wurtzite CdS [P63mc] | Stillinger-Weber (force field) | mean atomic volume 25 A^3/atom [experiment: volume = 25.12 Å³/atom (diffraction)]
A15 Ta<sub>3</sub>Sb | PBE | mean atomic volume 19 A^3/atom [experiment: volume = 18.24 Å³/atom (diffraction)]
AlGaNP [Pm, No. 6], periodic 1/1 multilayer | PBE | mean atomic volume 16 A^3/atom
Mo2NiAg [Pmm2] | MACE-MPA-0 (machine-learned potential) | mean atomic volume 15 A^3/atom
In<sub>2</sub>AlAs<sub>2</sub>Sb [Imm2, No. 44] | PET-OMat-S (machine-learned potential) | mean atomic volume 30 A^3/atom
Pt [Fm-3m] | rSCAN | mean atomic volume 15 A^3/atom [experiment: volume = 15.08 Å³/atom (diffraction)]
In<sub>6</sub>PNAs<sub>4</sub> [Pmm2, No. 25], periodic 1/1 multilayer | PBE+D3 | mean atomic volume 26 A^3/atom
ZrSnS<sub>3</sub>Te [P2, No. 3], periodic 2/2 multilayer | PET-OMAD-S (machine-learned potential) | mean atomic volume 30 A^3/atom
Li<sub>2</sub>TaNbN<sub>2</sub>Cl<sub>2</sub> [P-6m2, No. 187], periodic 3/3 multilayer | PET-MAD-S 1.6 (machine-learned potential) | mean atomic volume 13 A^3/atom
MgCdSi<sub>2</sub>As<sub>2</sub>P<sub>2</sub> [P-4, No. 81], periodic 2/2 multilayer | r2SCAN | mean atomic volume 22 A^3/atom
MnCoPt2Pd2Ni2 [Pmmm], 2 + 2 superlattice | PET-OMat-S (machine-learned potential) | mean atomic volume 14 A^3/atom
ordered Ga<sub>0.75</sub>Al<sub>0.25</sub>Sb [Amm2, No. 38] | PET-MAD-S 1.6 (machine-learned potential) | mean atomic volume 29 A^3/atom
Cd<sub>4</sub>S<sub>2</sub>TeSe [Pm, No. 6], periodic 2/2 multilayer | Stillinger-Weber (force field) | mean atomic volume 28 A^3/atom
ZrMoN<sub>2</sub> [P-6m2, No. 187] | r2SCAN | mean atomic volume 13 A^3/atom
TaNbAsP [Pmn2<sub>1</sub>, No. 31], periodic 2/2 multilayer | PET-OMat-S (machine-learned potential) | mean atomic volume 17 A^3/atom
AlInGaP<sub>2</sub>As [Pmm2, No. 25], periodic 1/1 multilayer | MS2 | mean atomic volume 23 A^3/atom
ordered Sc<sub>0.5</sub>Ga<sub>0.5</sub>N [P4/mmm, No. 123] | PBE | mean atomic volume 11 A^3/atom
HfZrTi<sub>2</sub>Ge<sub>4</sub> [P2/m, No. 10], periodic 2/2 multilayer | PBEsol | mean atomic volume 17 A^3/atom
PtAs<sub>2</sub> [C2/c, No. 15] | PBE | mean atomic volume 21 A^3/atom [experiment: PtAs2 (Pa-3): volume = 17.70 Å³/atom (diffraction)]
MgZnPI [Pc, No. 7], periodic 2/2 multilayer | PBEsol | mean atomic volume 27 A^3/atom
MnP-type PtGe [Pnma] | PBE | mean atomic volume 17 A^3/atom [experiment: volume = 16.14 Å³/atom (diffraction)]
Bi4O4TeS [P4/nmm], 2 + 2 superlattice | MACE-MPA-0 (machine-learned potential) | mean atomic volume 19 A^3/atom
NiPd [P-3m1, No. 164], periodic 4/4 multilayer | PET-OMat-S (machine-learned potential) | mean atomic volume 13 A^3/atom
AgCuIn<sub>2</sub>Se<sub>4</sub> [I-4, No. 82] | LDA | mean atomic volume 25 A^3/atom
Cd2ZnHgS2Se2 [Pm], 2 + 2 superlattice | PET-OMat-S (machine-learned potential) | mean atomic volume 27 A^3/atom
MnP-type NiGe | PBEsol | mean atomic volume 13 A^3/atom [experiment: volume = 13.40 Å³/atom (diffraction)]
TaNbCN [P3m1], 2 + 2 superlattice | PBEsol | mean atomic volume 11 A^3/atom
ordered CdS<sub>0.5</sub>Se<sub>0.5</sub> [P3m1, No. 156] | PBEsol | mean atomic volume 26 A^3/atom
BaSrZrSnO<sub>6</sub> [Pmmm, No. 47], periodic 1/1 multilayer | MACE-MPA-0+D3(BJ) (machine-learned potential) | mean atomic volume 14 A^3/atom
MnFe3Ni3Co [Pmm2], 2 + 2 superlattice | SevenNet-l3i5 (machine-learned potential) | mean atomic volume 11 A^3/atom
PbHgSe<sub>2</sub> [P3m1, No. 156] | PBEsol | mean atomic volume 33 A^3/atom
ordered Na<sub>0.5</sub>Li<sub>0.5</sub>Te [P3m1, No. 156] | PBEsol | mean atomic volume 28 A^3/atom